PET-OMat-S (machine-learned potential) run on K2NiO2 [I4/mmm] (remark: without LO-TO splitting) finished: maximum zone-center phonon frequency (no LO-TO splitting) = 768 cm-1
LDA run on wurtzite InSb [P63mc], -1.5% biaxial strain in the (0001) plane (remark: without LO-TO splitting) finished: maximum zone-center phonon frequency (no LO-TO splitting) = 191 cm-1 [experimental value: unstrained InSb (zincblende, F-43m): highest zone-centre phonon 179.6 cm⁻¹ (300 K, polarized micro-Raman)]
PET-OMat-S (machine-learned potential) run on Zn2NBr, 2D sheet (remark: without LO-TO splitting) finished: maximum zone-center phonon frequency (no LO-TO splitting) = 580 cm-1
GGA-PBEsol run on hcp Zn [P6_3/mmc], +2% uniaxial strain along [0001] (remark: without LO-TO splitting) finished: maximum zone-center phonon frequency (no LO-TO splitting) = 128 cm-1 [experimental value: unstrained Zn (hcp, P63/mmc): highest zone-centre phonon 4.57 THz, or 152 cm⁻¹ (80 K, Γ3+ mode)]
PET-MAD-S 1.6+D3(BJ) (machine-learned potential) run on PdCs2Br6 [Fm-3m], on the lattice of Cs2PdI6 (remark: without LO-TO splitting) finished: maximum zone-center phonon frequency (no LO-TO splitting) = 254 cm-1 [experimental value: unstrained PdCs2Br6 (Fm-3m): highest zone-centre phonon 255 cm⁻¹ (powder, far-infrared ATR peak)]
PET-MAD-S 1.6 (machine-learned potential) run on W3NbC2N2 [Pmm2] (remark: without LO-TO splitting) finished: maximum zone-center phonon frequency (no LO-TO splitting) = 647 cm-1
PET-OMAD-S (machine-learned potential) run on ZrSi5C6 [P3m1] (remark: without LO-TO splitting) finished: maximum zone-center phonon frequency (no LO-TO splitting) = 882 cm-1
PET-MAD-S 1.6 (machine-learned potential) run on Cu2Pt [P-3m1], +1% biaxial strain in the (0001) plane (remark: without LO-TO splitting) finished: maximum zone-center phonon frequency (no LO-TO splitting) = 243 cm-1
PBE+D3(BJ) run on LaOBiS2 [P4/nmm] (remark: without LO-TO splitting) finished: maximum zone-center phonon frequency (no LO-TO splitting) = 492 cm-1
Tersoff (force field) run on GeSi7 [Pmm2], at 4 GPa (remark: without LO-TO splitting) finished: maximum zone-center phonon frequency (no LO-TO splitting) = 559 cm-1
PET-OMAD-S (machine-learned potential) run on ZnHgCdTe3 [Imm2] (remark: without LO-TO splitting) finished: maximum zone-center phonon frequency (no LO-TO splitting) = 174 cm-1
MACE-MPA-0 (machine-learned potential) run on Y3AlO6 [Cm] (remark: without LO-TO splitting) finished: maximum zone-center phonon frequency (no LO-TO splitting) = 749 cm-1